Calculated properties

[r²SCAN] NaBC (space group #187): lattice constant a = 2.806 angstrom, lattice constant c = 4.164 angstrom, density = 2.679 g/cm3, mean distance to the closest neighbouring atom = 1.959 angstrom, mean nearest-neighbour (NN) distance of sodium for a coordination number of 18 = 2.694 angstrom
[r²SCAN] Cd4Zn4Se7Te (space group #156): lattice constant a = 4.188 angstrom, lattice constant c = 27.85 angstrom
[PBEsol] WTi2O6, (10-10) film, about 13 Å thick (on the ordered crystal's own axes): lattice constant a = 4.387 angstrom, length of lattice vector b = 4.954 angstrom, mean distance to the closest neighbouring atom = 1.919 angstrom, vertical height h between the lowest and highest atoms = 11.39 angstrom
[r²SCAN+D3(BJ)] 4H(a)-TaSe2, Y_{Ta} center (site 3 of 3), doped with 6.25% yttrium: lattice constant a = 3.481 angstrom, lattice constant c = 25.70 angstrom, average nearest-neighbor distance at the 6-coordinate dopant site = 2.739 angstrom, change in cell volume per atom = 1.913 %
[r²SCAN] ordered Mg0.5Zn0.5Pd (space group #123): lattice constant a = 2.967 angstrom, lattice constant c = 6.729 angstrom
[r²SCAN+D3(BJ)] ordered GaTe0.25Se0.75 (space group #186), Ge_{Ga} center (site 1 of 4), doped with 4.17% germanium: lattice constant a = 3.850 angstrom, lattice constant c = 32.52 angstrom, average nearest-neighbor distance at the 4-coordinate dopant site = 2.550 angstrom, change in cell volume per atom = 0.346 %
[r²SCAN+rVV10] zirconium selenide ZrSe3 (space group #11), Cu_{Zr} center, sublattice concentration 1/8: lattice constant a = 5.454 angstrom, length of lattice vector b = 3.756 angstrom, lattice constant c = 9.510 angstrom, average nearest-neighbor distance at the 8-coordinate dopant site = 2.855 angstrom, change in cell volume per atom = 0.194 %
[r²SCAN] cadmium mercury zinc sulfide CdHg2ZnS4 (space group #160): lattice constant a = 4.078 angstrom, lattice constant c = 40.39 angstrom
[r²SCAN] K2BaTa3O9 (space group P-3m1): lattice constant a = 5.692 angstrom, lattice constant c = 6.978 angstrom
[r²SCAN] cesium sodium phosphide CsNa2P (space group #59), Rb_{Cs} center, sublattice concentration 1/8: lattice constant a = 4.969 angstrom, length of lattice vector b = 6.950 angstrom, lattice constant c = 7.350 angstrom, average nearest-neighbor distance at the 16-coordinate dopant site = 4.037 angstrom, change in cell volume per atom = -0.727 %
[r²SCAN] magnesium cadmium mercury telluride MgCdHg2Te4 (space group #160), Zn_{Cd} center, sublattice concentration 1/4: lattice constant a = 4.612 angstrom, lattice constant c = 45.03 angstrom, average nearest-neighbor distance at the 4-coordinate dopant site = 2.691 angstrom, change in cell volume per atom = -1.261 %
[r²SCAN] B2 RhAl (space group Pm-3m), Ge substituting for Rh, 1 in 32: lattice constant a = 2.984 angstrom, average nearest-neighbor distance at the 8-coordinate dopant site = 2.631 angstrom, change in cell volume per atom = 0.700 %
[PBEsol] rubidium bismuth hydride RbBiH (space group #2): lattice constant a = 4.966 angstrom, length of lattice vector b = 5.785 angstrom, lattice constant c = 7.266 angstrom, density = 5.147 g/cm3, mean distance to the closest neighbouring atom = 2.199 angstrom, mean nearest-neighbour (NN) distance of rubidium for a coordination number of 3 = 3.041 angstrom
[r²SCAN] InAl5P6 (space group C222), Te substituting for P (next to 3 Al and 1 In), 1 in 12: lattice constant a = 5.587 angstrom, length of lattice vector b = 16.68 angstrom, lattice constant c = 5.608 angstrom, average nearest-neighbor distance at the 4-coordinate dopant site = 2.713 angstrom, change in cell volume per atom = 2.523 %
[r²SCAN] stannite Cu2HgSnS4, Se_{Sn} center, sublattice concentration 1/5: lattice constant a = 5.555 angstrom, lattice constant c = 11.04 angstrom, average nearest-neighbor distance at the 4-coordinate dopant site = 2.503 angstrom, change in cell volume per atom = -0.226 %
[r²SCAN] Rh-Cu-Al compound Rh4CuAl3 (space group #166): lattice constant a = 4.194 angstrom, lattice constant c = 20.58 angstrom
[r²SCAN] TaRh (space group Pmma), Ti substituting for Ta (site 1 of 2), 1 in 12: lattice constant a = 13.65 angstrom, length of lattice vector b = 2.858 angstrom, lattice constant c = 4.791 angstrom, average nearest-neighbor distance at the 12-coordinate dopant site = 2.805 angstrom, change in cell volume per atom = -0.367 %
[r²SCAN] ordered Mg0.75Hg0.25Se (space group #215), Ga_{Hg} center, sublattice concentration 1/4: lattice constant a = 5.995 angstrom, average nearest-neighbor distance at the 4-coordinate dopant site = 2.501 angstrom, change in cell volume per atom = -0.377 %
[r²SCAN] rhombohedral barium bismuthate, iridium on the bismuth site (site 2 of 2), on 1 of 8 sublattice sites: lattice constant a = 6.149 angstrom, lattice constant c = 14.88 angstrom, average nearest-neighbor distance at the 6-coordinate dopant site = 1.996 angstrom, change in cell volume per atom = -2.019 %
[r²SCAN] ScCuGe (space group P-62m), In substituting for Ge (next to 6 Cu and 3 Sc), 5.56% In: lattice constant a = 6.508 angstrom, lattice constant c = 3.985 angstrom, average nearest-neighbor distance at the 9-coordinate dopant site = 2.713 angstrom, change in cell volume per atom = 0.886 %
[r²SCAN] Cs2Ga3 (space group I4/mmm): lattice constant a = 6.200 angstrom, lattice constant c = 16.63 angstrom, density = 4.937 g/cm3, mean distance to the closest neighbouring atom = 3.059 angstrom, shortest interatomic contact = 2.561 angstrom
[r²SCAN] Ca3GeN3 (space group #148): lattice constant a = 9.176 angstrom, lattice constant c = 9.289 angstrom; vs measured: a = 9.208, c = 9.268 Å (powder X-ray diffraction)
[PBEsol] Ag2AlAsS4 (space group #1): lattice constant a = 5.026 angstrom, length of lattice vector b = 5.966 angstrom, lattice constant c = 6.432 angstrom
[r²SCAN] Sc-Hf-Zn compound ScHf2Zn9 (space group #12), Cd_{Zn} center (site 2 of 3), sublattice concentration 1/27: lattice constant a = 8.997 angstrom, length of lattice vector b = 5.192 angstrom, lattice constant c = 8.766 angstrom, average nearest-neighbor distance at the 6-coordinate dopant site = 2.661 angstrom, change in cell volume per atom = 1.317 %